Crystal; Symmetry; System; Theory; Remark; Result; expt.
AlScAg2O4; P2/m; -; HSE06; -; calculated minimum direct band gap 3.265 eV; -
Y3B; R-3m; -; r2SCAN; -; "ρ_calc 4.165 g/cm3; nearest-neighbor distance averaged over all atoms 2.867 Å; a-axis lattice constant 3.675 Å; lattice constant c 28.38 Å; average B-site bond length (6 nearest neighbors) 2.598 Å"; -
In4RhLa2Si2; I4/mmm; -; PBEsol; -; "c33 163.2 GPa; c44 40.70 GPa; ν_H 0.263; polycrystalline P-wave velocity 4.406 km/s; transverse acoustic velocity v_T in polycrystalline form 2.499 km/s; θ_D^el 290.2 K"; -
Ba2Zn2GeSn; P-6m2; -3% uniaxial strain parallel to [0001]; TASK; -; mean density of states in a window of roughly ±0.2 eV centred on E_F 0.098 states/eV per atom; -
In3CuAg8; P3m1; -; optB88-vdW; -; mean density of states in a window of roughly ±0.4 eV centred on E_F 0.309 states/eV per atom; -
fluorite CaF2; -; -; HSE06; -; "a-axis lattice constant 5.468 Å; ρ_calc 3.172 g/cm3; nearest-neighbor distance averaged over all atoms 2.368 Å; smallest first-neighbour distance of calcium 2.368 Å; distance from Ca to its farthest first-shell neighbor 2.368 Å"; a = 5.45 Å, density 3.2 g/cm³ (fluorite, specific gravity)
AgPt7; Fm-3m; -; PET-OMat-S (machine-learned potential); -; bulk modulus K 224 GPa; -
Sc2Se2Te; Immm; biaxially strained by +1% in the (001) plane, cell otherwise fixed; SCAN+rVV10; -; average electron effective mass 0.58 m0; -
Zn3Ni2Nb2; C2/m; -; PBEsol; -; E_f -0.2 eV atom⁻¹; -
TlSiTe3; C2/m; -; r²SCAN+D3(BJ); -; volume per atom 32 Å^3/atom; -
In8RhU2; P4/mmm; -; HISS; not the ground state; calculated energy gap 0.0 eV; band gap 0 eV (a metal, no gap)
YBr3; P6_3/m; -; PBEsol; -; "ρ_calc 4.690 g/cm3; nearest-neighbor distance averaged over all atoms 2.848 Å; a-axis lattice constant 8.303 Å; lattice constant c 3.898 Å; average Y-site bond length (9 nearest neighbors) 3.032 Å"; YBr3 (FeCl3 type, R-3): density 3.95 g/cm³
CH4N2Se; P21212; -; rVV10; -; calculated energy gap 2.5 eV; -
AlIn4As5; Cm; (100) in-plane biaxial strain of +0.75%; MACE-MPA-0 (machine-learned potential); -; volume per atom 29 Å^3/atom; -
Sc2CaTe4; I422; -; r2SCAN; doubtful: the cell is unstable against strain in DFT; "c11 17.41 GPa; c12 33.13 GPa; c13 12.84 GPa; c33 82.33 GPa; c44 -6.26 GPa"; -
AuLaO2; Pnnm; (010) in-plane biaxial strain of +1%; r2SCAN; -; calculated minimum direct band gap 2.712 eV; -
InAl3La4O12; P-1; -; mBEEF; -; calculated energy gap 4.7 eV; -
Cd2NiO3; P-3m1; spins tetrahedral; PBEsol; -; nearest-neighbor distance averaged over all atoms 2.225 Å; -
Al2CoIr2FeTi2; P-4m2; -; HSE06; -; net spin moment 0.1 Bohr magnetons per atom; -
NiMn2Ge; P4/mmm; -; PET-OMat-S (machine-learned potential); -; bulk modulus K 120 GPa; -
Al5AgCu4; P4/mmm; -; PET-OMat-S (machine-learned potential); -; "c44 19.42 GPa; ν_H 0.393; polycrystalline P-wave velocity 4.855 km/s; transverse acoustic velocity v_T in polycrystalline form 2.042 km/s; θ_D^el 285.1 K"; -
BaSrAs2O6; Cm; -; PBEsol; -; E_f -2.0 eV atom⁻¹; -
CuLi2Sr; Cmcm; -; r2SCAN; -; E_f 0.0 eV atom⁻¹; -
AlRh3Gd2; R-3m; under 2.5 GPa; PBEsol+U+SOC; -; "mean density of states in a window of roughly ±0.2 eV centred on E_F 0.434 states/eV per atom; max. atomic spin moment m_s 6.894 μ_B; max. abs. orbital moment on a single atom 0.009 μ_B"; -
Ga2FeS4; P-3m1; alternating spin-up and spin-down (0001) planes; HSE06; -; net spin moment 0.0 Bohr magnetons per atom; -
Al4Ga2LuP7; Imm2; under 1 GPa; PBEsol; -; volume per atom 21 Å^3/atom; -
Ba2Pt3CuSn4; P-4m2; at 1 GPa; r²SCAN+SOC; -; mean density of states in a window of roughly ±0.2 eV centred on E_F 0.470 states/eV per atom; -
Fe2Pt2PdNi2; C2/m; -; PBEsol; -; volume per atom 13 Å^3/atom; -
CuPt3Co3; Cm; -; PBEsol; -; "smallest first-neighbour distance of copper 2.524 Å; distance from Cu to its farthest first-shell neighbor 2.722 Å"; -
Ni3CuBa2P8; P-4m2; -1.2% uniaxial strain parallel to [110]; PET-MAD-S 1.6 (machine-learned potential); -; "E_strained − E_unstrained 1.016 meV/atom; uniaxial stress (tension positive) -1.516 GPa"; -
Cd4S2SeTe; P3m1; -3% uniaxial strain along [0001], other dimensions held; PBEsol; -; "E_strained − E_unstrained 6.966 meV/atom; uniaxial stress (tension positive) -2.525 GPa"; -
C10H10FeN4O10; P-1; under 1.5 GPa; optB88-vdW; doubtful: the gap is so narrow that the bands may be inverted; average electron effective mass 5.11 m0; -